DFT results

formula, symmetry, case, method, remark, volume [Å³/atom], experiment
rutile-type IrO2, -, -, vdW-DF-cx, -, 10.6, volume = 10.68 Å³/atom (diffraction)
MnS2, "R-3m, rhombohedral", -, rVV10, -, 18.7, MnS2 (Pa-3): volume = 18.76 Å³/atom (diffraction)
TiNbCN, "R3m, rhombohedral", at 7.5 GPa, rSCAN, -, 10.2, -
Ag2InGaSe2Te2, C2, -, PET-MAD-S 1.6 (machine-learned potential), -, 29.3, -
AgCuSr2, "P4/mmm, tetragonal", -, DFT (LDA), -, 25.4, -
LiAu, "P2_13, cubic", -, PET-MAD-S 1.6 (machine-learned potential), -, 15.4, -
SiHF3, Cmc21, at 4.5 GPa, r²SCAN+D3(BJ), -, 10.8, -
GeBi4Te7, P-3m1, -, DFT (LDA), -, 31.8, -
W4C3, "R3m, rhombohedral", -, DFT-r2SCAN, -, 11.2, -
HgNa2O2, "I4/mmm, tetragonal", -, DFT-PBEsol, -, 15.4, volume = 15.58 Å³/atom (diffraction)
NOCl, "P2_1/c, monoclinic", at 2 GPa, rVV10, -, 16.8, -
Ag2Tl2S3Se, C2, -, DFT-PBEsol, -, 25.7, -
SnAlAgSc, "Pmmm, orthorhombic", -, vdW-DF2, -, 21.5, -
ZrLaSbO6, "P312, trigonal", -, DFT-r2SCAN, -, 14.5, -
LiCu2BiS4, I-42m, -, DFT-HSE06, -, 21.1, -
LiO, "P4_2/mnm, tetragonal", at 12 GPa, DFT-PBEsol, -, 7.8, LiO (P63/mmc) at ambient pressure: volume = 8.37 Å³/atom (diffraction)
NiAs-type CuSn, -, +1.2% biaxial strain in the (10-10) plane, HSE03, -, 19.2, unstrained CuSn (P63/mmc): volume = 19.33 Å³/atom (diffraction)
τ-MnAl, P4/mmm, -, HSE03, doubtful, 15.3, -
In2Sc2S, "R-3m, rhombohedral", -, DFT-r2SCAN, -, 22.6, -
TaMoB2, C2, -, PET-OMat-S (machine-learned potential), -, 10.9, -
Pt2SeS, "Fmmm, orthorhombic", -, DFT-PBEsol, -, 19.8, -
Bi3In4P, "P-43m, cubic", -, PET-OMAD-S (machine-learned potential), -, 34.4, -
Ga4PAsSb2, "R3m, rhombohedral", at 6 GPa, SevenNet-l3i5 (machine-learned potential), -, 23.5, -
FeVSb, "F-43m, cubic", at 2.5 GPa, MACE-MPA-0 (machine-learned potential), -, 16.0, -